NaPd3O6 (C2/m, No. 12); r2SCAN meta-GGA; average volume per atom: 14.0 Å^3/atom
Tl2Cu2SnSe4 (Ccce, No. 68), without spin polarization; r²SCAN+rVV10; shear modulus G: 12 GPa; modulus of elasticity: 33 GPa
RbNbMo2Te3 (P2_1/m, No. 11); DFT (PBE); average volume per atom: 30.1 Å^3/atom
Ruddlesden-Popper distrontium titanate; r²SCAN, with faces that PET-OMat relaxed and DFT didn't; energy of formation for a particle size of 5 nm, from surface slabs optimised solely by an ML potential: -3.271 eV/atom
Ho3AuO6 (P-1, No. 2); r2SCAN meta-GGA (remark: 4f moments left out); net spin moment: 0.00 Bohr magnetons per atom
RuPS (P21/c); r²SCAN+rVV10; net spin moment: 0.00 Bohr magnetons per atom
Ag2BiTeI3 (Amm2, No. 38); r²SCAN+D4; formation energy per atom: -0.33 eV/atom
PbHgF6 (Amm2, No. 38); r2SCAN meta-GGA; net spin moment: 0.00 Bohr magnetons per atom
LiFe2(PO4)2 (Cm, No. 8); r²SCAN+U; net spin moment: 0.00 Bohr magnetons per atom
V3OF5 (Pmn2_1, No. 31); a test of r²SCAN's magnetic order (no splitting calculated); average altermagnetic spin splitting (HSE06): 0.000 eV
RbZn2(BO3)Cl2 (R32, No. 155); HSE06 hybrid DFT; net spin moment: 0.00 Bohr magnetons per atom
NaMo3S6 (P6_322, No. 182); r²SCAN+rVV10; average volume per atom: 19.6 Å^3/atom
NaCdCl3 (R-3, No. 148); r²SCAN+rVV10; net spin moment: 0.00 Bohr magnetons per atom
RbTaMoO6 (Ima2, No. 46); r2SCAN meta-GGA; net spin moment: 0.00 Bohr magnetons per atom
ilmenite-type lithium metaarsenate (R-3, No. 148); HSE06 hybrid DFT; calculated minimum direct energy gap: 6.06 eV
Bi2CuS2Cl3 (C2/m, No. 12); vdW-DF3-opt2; average volume per atom: 22.2 Å^3/atom
Mg2TiO4 (Imma); r2SCAN meta-GGA; formation energy per atom: -3.14 eV/atom [lab value: Mg2TiO4 (alloy, Fd-3m): formation enthalpy = -2163 kJ/mol (298 K, quoted from thermochemical tables)]
RbCa(OH)3 (R3c, No. 161); r²SCAN+rVV10; average volume per atom: 12.5 Å^3/atom
Ni2MnNbO6 (P1, No. 1); r2SCAN meta-GGA; mass per unit volume: 5.78 g/cm3; cohesive energy: 5.58 eV/atom
MgAl2H8 (magnesium aluminium hydride) (P-3m1, No. 164); r²SCAN+rVV10; average volume per atom: 12.2 Å^3/atom
Tl2O (dithallium oxide) (P-3m1, No. 164); r²SCAN+rVV10; calculated band-gap energy: 0.63 eV
KNiAs (Pnma, No. 62); r2SCAN meta-GGA; maximum local moment m_max: 0.27 μ_B; saturation magnetisation μ_0M_s: 0.07 T; magnitude of the spin polarization at the Fermi level: 29 %; min(E_non-FM) − E_FM: 0.0 meV per magnetic atom
cubic aluminium trifluoride; DFT (PBE); mass per unit volume: 2.89 g/cm3; energy relative to the most stable decomposition products: 2 meV per atom; cohesive energy: 5.25 eV/atom [lab value: AlF3 (R-3c): density = 3.07 g/cm³ (288 to 298 K), cohesive energy = 2067.5 kJ/mol (298.15 K, enthalpy of atomisation at 298 K)]
Rb2MnS6 (R-3, No. 148); r2SCAN meta-GGA; formation energy per atom: -0.77 eV/atom
Ag5Mn4O10 (P1); r²SCAN+U; mass per unit volume: 6.52 g/cm3
Hf2FeCoAs2 (P-4m2, No. 115); DFT (PBE); mass per unit volume: 10.37 g/cm3; energy relative to the most stable decomposition products: 123 meV per atom; cohesive energy: 5.40 eV/atom; DOS at the Fermi level: 0.85 per eV per atom
KRuF4 (Cmcm, No. 63); r2SCAN meta-GGA; calculated minimum direct energy gap: 0.56 eV
LiAsSeS (Cc, No. 9); r²SCAN+D4; formation energy per atom: -0.68 eV/atom
SnF4 (stannic fluoride) (I4_1md, No. 109); r2SCAN meta-GGA; formation energy per atom: -2.58 eV/atom [lab value: SnF4 (I4/mmm): formation enthalpy = -1188 kJ/mol (298.15 K)]
RbYCdO3 (Cmcm, No. 63), start: HSE06; G0W0@HSE06; smallest direct quasiparticle gap from G0W0 on top of HSE06: 4.70 eV; E_g^dir − E_g (HSE06+G0W0): 0.16 eV
CrVO(PO4) (C2/c, No. 15); DFT (PBE); mass per unit volume: 3.97 g/cm3; cohesive energy: 5.63 eV/atom
ZrCu2 (I4/mmm, No. 139); r2SCAN meta-GGA; formation energy per atom: -0.11 eV/atom